{"compound": "wurtzite AlSb", "system": "-0.5% biaxial strain in the (11-20) plane", "lab value": "unstrained AlSb (F-43m): highest zone-centre phonon 319 cm⁻¹ (infrared reststrahlen reflectivity)", "method": "DFT-PBE", "remark": "without LO-TO splitting", "maximum zone-center phonon frequency (no LO-TO splitting) [cm-1]": 314}
{"compound": "tetragonal In2AsSb", "space_group": "P-4m2", "system": "on the lattice of In2PSb", "method": "vdW-DF-cx", "remark": "without LO-TO splitting", "maximum zone-center phonon frequency (no LO-TO splitting) [cm-1]": 217}
{"compound": "SnSe", "system": "ultrathin sheet", "method": "DFT-PBE", "remark": "without LO-TO splitting", "maximum zone-center phonon frequency (no LO-TO splitting) [cm-1]": 193}
{"compound": "monoclinic AuAgTe4", "space_group": "P2/c", "system": "+1.5% uniaxial strain along [010]", "lab value": "unstrained AuAgTe4 (P2/c): highest zone-centre phonon 158 cm⁻¹ (300 K, polarized Raman)", "method": "DFT-r2SCAN", "remark": "without LO-TO splitting", "maximum zone-center phonon frequency (no LO-TO splitting) [cm-1]": 170}
{"compound": "wurtzite CdTe", "system": "-0.8% biaxial strain in the (0001) plane", "lab value": "unstrained CdTe (F-43m): highest zone-centre phonon 141 cm⁻¹ (Raman scattering)", "method": "Stillinger-Weber (force field)", "remark": "without LO-TO splitting", "maximum zone-center phonon frequency (no LO-TO splitting) [cm-1]": 171}
{"compound": "trigonal Ge5Si3", "space_group": "P3m1", "method": "PET-OMat-S (machine-learned potential)", "remark": "without LO-TO splitting", "maximum zone-center phonon frequency (no LO-TO splitting) [cm-1]": 461}
{"compound": "Pt2GeNi", "space_group": "Pmn21", "method": "PET-OMat-S (machine-learned potential)", "remark": "without LO-TO splitting", "maximum zone-center phonon frequency (no LO-TO splitting) [cm-1]": 223}
{"compound": "rhombohedral GeSi3", "space_group": "R3m", "lab value": "Si0.75Ge0.25 (diamond-type random alloy, Fd-3m): highest zone-centre phonon 502 cm⁻¹ (film, 300 K, Raman scattering)", "method": "DFT-PBEsol", "remark": "without LO-TO splitting", "maximum zone-center phonon frequency (no LO-TO splitting) [cm-1]": 499}
{"compound": "rhombohedral Hg2AsI", "space_group": "R3m", "method": "PBE+D3(BJ)", "remark": "without LO-TO splitting", "maximum zone-center phonon frequency (no LO-TO splitting) [cm-1]": 189}
{"compound": "LiCuI2", "space_group": "Pmn21", "method": "DFT-PBEsol", "remark": "without LO-TO splitting", "maximum zone-center phonon frequency (no LO-TO splitting) [cm-1]": 322}
{"compound": "tetragonal CaZrNi6B", "space_group": "P4mm", "method": "PET-OMat-S (machine-learned potential)", "remark": "without LO-TO splitting", "maximum zone-center phonon frequency (no LO-TO splitting) [cm-1]": 483}
{"compound": "rhombohedral CdZnS2", "space_group": "R3m", "method": "PET-OMat-S (machine-learned potential)", "remark": "without LO-TO splitting", "maximum zone-center phonon frequency (no LO-TO splitting) [cm-1]": 309}
{"compound": "Ir3Pb2Se2", "space_group": "R-3m", "method": "DFT-r2SCAN", "remark": "without LO-TO splitting", "maximum zone-center phonon frequency (no LO-TO splitting) [cm-1]": 264}
{"compound": "monoclinic RuV2NbO8", "space_group": "Cm", "method": "PET-OMat-S (machine-learned potential)", "remark": "without LO-TO splitting", "maximum zone-center phonon frequency (no LO-TO splitting) [cm-1]": 882}
{"compound": "rhombohedral CrPbSTe", "space_group": "R3m", "method": "MACE-MPA-0 (machine-learned potential)", "remark": "not the ground state; doubtful: it relaxed to a cell whose proportions differ from the given one's by over 8%; without LO-TO splitting", "maximum zone-center phonon frequency (no LO-TO splitting) [cm-1]": 252}
{"compound": "hexagonal NbWAl", "space_group": "P-6m2", "method": "MACE-MPA-0 (machine-learned potential)", "remark": "without LO-TO splitting", "maximum zone-center phonon frequency (no LO-TO splitting) [cm-1]": 242}
{"compound": "BaMgSn2O6", "space_group": "P4/mmm", "method": "MACE-MPA-0 (machine-learned potential)", "remark": "without LO-TO splitting", "maximum zone-center phonon frequency (no LO-TO splitting) [cm-1]": 762}
{"compound": "trigonal Al3PAsSb", "space_group": "P3m1", "system": "+1.5% shear strain between [0001] and [11-20]", "method": "PET-OMAD-S (machine-learned potential)", "remark": "without LO-TO splitting", "maximum zone-center phonon frequency (no LO-TO splitting) [cm-1]": 415}
{"compound": "trigonal Ga4SeS3", "space_group": "P3m1", "system": "-0.8% biaxial strain in the (0001) plane", "method": "PBE+D3(BJ)", "remark": "without LO-TO splitting", "maximum zone-center phonon frequency (no LO-TO splitting) [cm-1]": 355}
{"compound": "HfSiO4", "space_group": "F-43m", "system": "-2.25% biaxial strain in the (001) plane", "lab value": "unstrained HfSiO4 (I41/amd): highest zone-centre phonon 1018 cm⁻¹ (Raman spectroscopy)", "method": "DFT-PBE", "remark": "without LO-TO splitting", "maximum zone-center phonon frequency (no LO-TO splitting) [cm-1]": 1071}
{"compound": "monoclinic Ti2Nb3N5", "space_group": "C2/m", "method": "PET-MAD-S 1.6 (machine-learned potential)", "remark": "without LO-TO splitting", "maximum zone-center phonon frequency (no LO-TO splitting) [cm-1]": 588}
{"compound": "rhombohedral InGaN2", "space_group": "R-3m", "method": "MACE-MPA-0 (machine-learned potential)", "remark": "without LO-TO splitting", "maximum zone-center phonon frequency (no LO-TO splitting) [cm-1]": 537}
{"compound": "B5N2P3", "space_group": "Imm2", "method": "GFN1-xTB (tight binding)", "remark": "without LO-TO splitting", "maximum zone-center phonon frequency (no LO-TO splitting) [cm-1]": 920}
{"compound": "SnSi3Ge4", "space_group": "Amm2", "method": "DFT-PBE", "remark": "without LO-TO splitting", "maximum zone-center phonon frequency (no LO-TO splitting) [cm-1]": 379}